1. MgZrRhIn [F-43m, no. 216]: HSEsol volume 17 Å³ per atom
2. YScGe2O7 [C2, no. 5]: DFT (r2SCAN) volume 13 Å³ per atom
3. Zn4Hg3Se3Te4 [R3m], -2% biaxial strain in the (0001) plane: DFT (r2SCAN) volume 28 Å³ per atom
4. NiAg5In4 [C2/m]: DFT-PBEsol volume 20 Å³ per atom
5. PdSn5Sb4 [I4/mmm, no. 139]: DFT-PBEsol volume 26 Å³ per atom
6. Li5HCl4 [I4/mmm, no. 139]: hybrid DFT (HSE06) volume 16 Å³ per atom
7. C2Cl3N [P21/c], at 1.5 GPa: DFT (LDA) volume 17 Å³ per atom
8. C6H8N3O5Re [P-1]: HSE06+D3(BJ) volume 10 Å³ per atom [experimental value: volume 10.56 Å³/atom (292 K, diffraction)]
9. inverse Heusler Fe2CoGe, +2% (110) biaxial strain: DFT (r2SCAN) volume 12 Å³ per atom
10. Be8CoIrAl2 [P-4m2, no. 115], -1% [100] uniaxial strain: DFT (r2SCAN) volume 9 Å³ per atom
11. C8H16N2O8S2 [P-1, no. 2]: HSE06+D3 volume 9 Å³ per atom [experimental value: volume 9.32 Å³/atom (295 K, diffraction)]
12. Hf6MnAs2 [P-62m, no. 189]: DFT (r2SCAN) volume 19 Å³ per atom
13. Pt3GeS4 [Pmm2, no. 25]: SevenNet-l3i5 (machine-learned potential) (remark: doubtful: it relaxed to a cell whose proportions differ from the given one's by over 8%) volume 19 Å³ per atom
14. nine-layer rhombohedral BaRuO3, -0.75% [1-100] uniaxial strain: SevenNet-l3i5 (machine-learned potential) volume 14 Å³ per atom [experimental value: unstrained BaRuO3 (R-3m): volume 13.78 Å³/atom (diffraction)]
15. BaAu2 [P6/mmm]: DFT (r2SCAN) (remark: doubtful) volume 28 Å³ per atom [experimental value: volume 27.44 Å³/atom (diffraction)]
16. TiNb2TaC4 [P2/m, no. 10]: BEEF-vdW volume 11 Å³ per atom